Calculated properties

Formula	Space group	Case	Method	Computed band gap [eV]	experiment
orthorhombic IrTiO4(010) surface	Cmmm, orthorhombic	t_film = 9.8 Å	DFT-LDA	0.00	-
ZrTi3O8	C222	-	DFT (PBE)	2.23	-
triclinic GaBAl6P8	P1, triclinic	-	r2SCAN meta-GGA	1.66	-
NiCoSi2	-	slab cut parallel to the (010) plane, roughly 12 angstroms thick, using the ordered phase's crystallographic axes, outermost cobalt atoms replaced by iridium	PW91	0.00	-
zinc-blende GaAs	F-43m	(110) surface, 8.0 Å film	HSE06 hybrid DFT	1.67	bulk GaAs (cubic, F-43m): band gap 1.4 eV (298 K)
alpha-Ga2O3	R-3c	(10-11) surface, 6.2 Å film	HSE06@PBE	4.45	bulk Ga2O3 (α, corundum, R-3c): band gap 5.1 eV
wurtzite CdTe(10-10) surface	P6_3mc, hexagonal	t_film = 16.2 Å	HSE06 hybrid DFT	1.83	CdTe (P63mc): band gap 1.47 eV (film, UV-Vis absorption)
thortveitite-type Y2Si2O7(110) surface	-	t_film = 10.8 Å	vdW-DF-cx	4.33	-
cubic AlN(110) surface	Fm-3m, cubic	t_film = 11.5 Å	PBE0@PBE	3.12	bulk AlN (phase not stated): band gap 6.28 eV (5 K, direct, optical absorption)
In5GaP6	P31m	-	HSE06@PBE	1.28	-
thenardite (Na2SO4)	Fddd, orthorhombic	(001) surface plane, t_film = 6.2 Å	DFT-LDA	4.34	-
Sn2GeSi	R3m	(11-20) surface, 8.7 Å film, hydrogen-capped	RPBE	1.00	-
Pb2SnSe3	I4/mmm	-	HSE06 hybrid DFT	0.31	Pb2SnSe3 (alloy, Fm-3m): band gap 0.1 eV (film, doped, 2 K, infrared Landau-level magneto-spectroscopy)
tetragonal AgLiF2(110) surface	I-42d, tetragonal	t_film = 3.7 Å	HSE06@PBE	4.54	-
P-AuBr	-	-	PBE+D3(BJ)	1.48	-
Fe	-	(001) film, about 8 Å thick, with Ni for the outermost Fe	DFT (PBEsol)	0.00	-
SrPtSi	P213	(001) surface, 6.5 Å film	AM05	0.00	-
orthorhombic SnAlCu6	Pmm2, orthorhombic	-	WC	0.00	-
zincblende AlAs	F-43m, cubic	-	LAK	2.19	band gap 2.2 eV (298 K)
Mg3Zn2O5	C2/m	-	DFT (PBE)	2.89	-
rhombohedral Pt3PdSe8	R-3, rhombohedral	-	DFT (PBEsol)	0.00	-
monoclinic GeSiO4(001) surface	P2_1/c, monoclinic	t_film = 9.4 Å	r2SCAN meta-GGA	3.27	-
CdMgZn2O4	Pm	-	DFT (PBE)	0.83	-
WSeTe	Pm	sheet, 1 layer	HSE06@PBE	1.71	-
monoclinic TiZrO4	P2_1, monoclinic	-	r2SCANh	3.82	TiZrO4 (alloy, Pbcn): band gap 3.65 eV (diffuse reflectance at room temperature)
trigonal Mg3P2(11-20) surface	P-3m1, trigonal	t_film = 6.2 Å	DFT (PBEsol)	0.67	bulk Mg3P2 (Ia-3): band gap 1.6 eV (approximate value)
fluorite-type PbF2	-	-	DFT (PBE)	4.35	band gap 5.0 eV (cubic)
tetragonal ZnCd2S3	I-4m2, tetragonal	-	DFT (PBE)	1.23	-
tetragonal CdMgGe2As4	I-4, tetragonal	-	PBE0	1.69	-
monoclinic GaSe	Cm, monoclinic	-	HSE06+D3(BJ)	1.67	GaSe (ε): band gap 2.0 eV (298 K, direct)
AgAlCl4	C2/m	sheet, 2 layers	DFT-LDA	2.85	-
InP	-	slab cut parallel to the (110) plane, t ≈ 8 Å, outermost P atoms replaced with Sb	PBE+D3	0.50	-